When Ca3ZnTe4 (No. 215) is calculated with r2SCAN+rVV10, the energy of formation is -1.27 eV/atom. When SrPt2As2 (No. 14) is calculated with r2SCAN, the energy of formation is -0.85 eV/atom. We ran HSE06 on Dion–Jacobson layered perovskite RbCa2Nb3O10 and found that its energy of formation is -2.85 eV/atom. When tetragonal CsN3 (No. 140) is calculated with r2SCANh, the energy of formation is -0.16 eV/atom. In the lab, CsN3 (I4/mcm) shows a formation enthalpy of -19.66 kJ/mol (298.15 K, National Bureau of Standards evaluation of thermochemical measurements). We ran r2SCAN on CaMg2F6 (No. 136) and found that its energy of formation is -3.92 eV/atom. We ran r2SCAN+rVV10 on PdSeS (No. 19) and found that its energy of formation is -0.32 eV/atom. When SrMg2Zn3 (Cmcm) is calculated with r2SCAN, the energy of formation is -0.16 eV/atom. When SrGeN (No. 129) is calculated with r2SCAN, the energy of formation is -0.68 eV/atom. When Sm6SbO12 (No. 148) is calculated with r2SCAN, the energy of formation is -3.29 eV/atom. When SrCa3O4 (No. 166) is calculated with r2SCAN, the energy of formation is -3.14 eV/atom. We ran r2SCAN+rVV10 on K2PaF7 (C2/c) and found that its energy of formation is -3.80 eV/atom. When BaSr3Ti4O12 (P4/mmm) is calculated with r2SCAN, the energy of formation is -3.44 eV/atom. When In2BiP (No. 122) is calculated with HSE06, the energy of formation is -0.16 eV/atom. When CuMgP2O7 (P-1) is calculated with r2SCAN+U, the energy of formation is -2.40 eV/atom. We ran r2SCAN on LiCoMnO4 (No. 74) and found that its energy of formation is -1.92 eV/atom. When LiSr2ReO6 (I4/m) is calculated with r2SCAN+rVV10, the energy of formation is -2.63 eV/atom.